{"compound": "Zr3Al", "space_group": "I4/mmm", "method": "DFT-r2SCAN", "density [g/cm³]": 5.89, "energy above competing phases [meV/atom]": 34, "cohesive energy [eV/atom]": 5.44, "states at Fermi level [per eV per atom]": 0.94, "experiment": "Zr3Al (Pm-3m): density 5.971 g/cm³ (X-ray density)"}
{"compound": "LuMoC2", "space_group": "R-3m", "method": "DFT-r2SCAN", "density [g/cm³]": 10.34, "energy above competing phases [meV/atom]": 86, "cohesive energy [eV/atom]": 6.64, "states at Fermi level [per eV per atom]": 0.44}
{"compound": "indium gallium zinc oxide (ZnInGaO4)", "space_group": "R3m, rhombohedral", "method": "AMSET without the carriers' screening of phonons (r²SCAN's bands fitted to HSE06's, with spin-orbit coupling)", "mobility of electrons at 600 K by AMSET [cm²/(V s)]": 47, "peak power factor with electrons at 600 K by AMSET [μW/(cm K²)]": 2.2, "Seebeck coefficient with 10¹⁹ electrons per cm³ at 600 K by AMSET [μV/K]": -188, "peak figure of merit with electrons at 600 K for an assumed lattice": 0.11, "mobility of electrons at 600 K by AMSET along the second-best axis [cm²/(V s)]": 48, "rate at which polar phonons scatter electrons in the pure crystal at 600 K [per ps]": 139.3}
{"compound": "Sc2N", "space_group": "Fd-3m, cubic", "method": "r²SCAN+rVV10, for the best-conducting or the mean polarisation", "remark": "above a zero of ε1 at 0.70 eV that is too damped to count", "energy of the lowest plasmon for the best-conducting or the mean polarisation [eV]": 12.27}
{"compound": "PtMgGd2O6", "space_group": "P21/c, monoclinic", "method": "DFT-r2SCAN", "calculated band gap [eV]": 2.6}
{"compound": "fergusonite LaNbO4", "space_group": "C2/c", "method": "r²SCANh", "remark": "without LO-TO splitting", "highest zone-center phonon frequency [cm-1]": 817, "experiment": "highest zone-centre phonon 803 cm⁻¹ (at room temperature, by Raman spectroscopy, on a polycrystal)"}
{"compound": "CaMgZnP2", "space_group": "P3m1", "system": "temperature: 300, mass of: Zn, mass: 24.3", "method": "Boltzmann equation in r²SCAN+rVV10, with Zn's mass set to 24.3", "mean lattice thermal conductivity at 300 K by the Boltzmann equation in r2SCAN, with one element's mass changed [W/(m K)]": 7.59, "lattice thermal conductivity in its best direction at 300 K by the Boltzmann equation in r2SCAN, with one element's mass changed [W/(m K)]": 8.04, "lattice thermal conductivity in its worst direction at 300 K by the Boltzmann equation in r2SCAN, with one element's mass changed [W/(m K)]": 6.71, "ratio of the best direction's lattice thermal conductivity to the worst's at 300 K by the Boltzmann equation in r2SCAN, with one element's mass changed": 1.20, "mean lattice thermal conductivity with one isotope of each element at 300 K by the Boltzmann equation in r2SCAN, with one element's mass changed [W/(m K)]": 7.74, "mean width of the phonons, as a share of their frequency, at 300 K by the Boltzmann equation in r2SCAN, with one element's mass changed [%]": 1.45}
{"compound": "chalcopyrite lithium aluminum telluride", "method": "DFT-HSE06", "volume [Å³/atom]": 30}
{"compound": "Pb2Pt3Te2", "space_group": "Pmmn, orthorhombic", "method": "DFT-r2SCAN", "width of the hyperbolic range of photon energy [eV]": 0.00, "chroma C*": 3.6, "lightness L*": 72, "redness a*": 4, "yellowness b*": 1, "least plasma energy over polarisations [eV]": 2.02}
{"compound": "Al5FeTc4", "space_group": "Pmmm, orthorhombic", "method": "DFT-r2SCAN", "shear modulus [GPa]": 84, "Young's modulus [GPa]": 217}
{"compound": "ZrTaO4", "space_group": "P21/c", "method": "r²SCAN+rVV10", "bulk modulus [GPa]": 234}
{"compound": "NbHf4N5", "space_group": "I4/m, tetragonal", "method": "r²SCAN, Reuss's bound at 300 K", "Reuss bulk modulus at 300 K by r2SCAN [GPa]": 275.8}
{"compound": "CdCu2Sm2", "space_group": "P4/mbm, tetragonal", "method": "DFT-PBEsol", "resistivity at 300 K of a square wire 8 nm wide [μΩ cm]": 55.6}
{"compound": "RhBO3", "space_group": "R-3c", "method": "DFT-r2SCAN", "bulk modulus [GPa]": 231}
{"compound": "Al2ZnSe2S2", "space_group": "C2, monoclinic", "method": "strained cells' levels (r²SCAN, without spin-orbit coupling)", "holes' deformation potential [eV]": 3.0}
{"compound": "B1 magnesium selenide", "method": "phonons at Γ and the response to a field (r²SCAN+rVV10)", "static permittivity, as AMSET was given it": 16.3, "polar phonon's effective energy [meV]": 39}
{"compound": "ferroelectric perovskite cadmium titanate(102) surface", "space_group": "Pna21, orthorhombic", "method": "DFT-r2SCAN", "surface energy [J/m2]": 1.2}
{"compound": "In2Ir2Ac(113) surface", "space_group": "P4/nmm, tetragonal", "method": "r²SCAN+rVV10", "surface energy [J/m2]": 1.4}
{"compound": "BaCu2Te2", "space_group": "Pnma", "method": "Boltzmann equation in r²SCAN+rVV10", "share of the lattice thermal conductivity that is tunnelling between modes in r2SCAN with dispersion forces at 300 K [%]": 38.65, "ratio of the best direction's lattice thermal conductivity to the worst's at 300 K by the Boltzmann equation in r2SCAN": 1.56, "lattice thermal conductivity in its worst direction at 300 K by the Boltzmann equation in r2SCAN [W/(m K)]": 0.39, "mean width of the phonons, as a share of their frequency, in r2SCAN with dispersion forces at 300 K [%]": 7.8, "mean lattice thermal conductivity at 300 K by the Boltzmann equation in r2SCAN [W/(m K)]": 0.50, "experiment": "thermal conductivity 2.3 W/(m K) (300 K, as-prepared, degenerate semiconductor, probably Cu-deficient)"}
{"compound": "BiSr3O6", "space_group": "R-3, rhombohedral", "method": "Meep, on r²SCAN", "wire-grid extinction ratio at 365 nm [dB]": 3.7, "wire-grid transmittance at 365 nm [%]": 84}
{"compound": "ZnMgSe2(010) surface", "space_group": "Pmn21, orthorhombic", "method": "r²SCAN+rVV10", "ionization energy [eV]": 6.4}
{"compound": "Y16Mg3Ni4Al", "space_group": "R3m", "method": "DFT-r2SCAN", "formation energy [eV/atom]": -0.2}
{"compound": "Sc4C2S", "space_group": "R-3m, rhombohedral", "method": "DFT-r2SCAN", "remark": "the magnetic order is undecided", "net magnetic moment [μB/atom]": 0.1}
{"compound": "AuCoO2", "space_group": "P63/mmc, hexagonal", "method": "DFT-r2SCAN", "bulk modulus [GPa]": 214}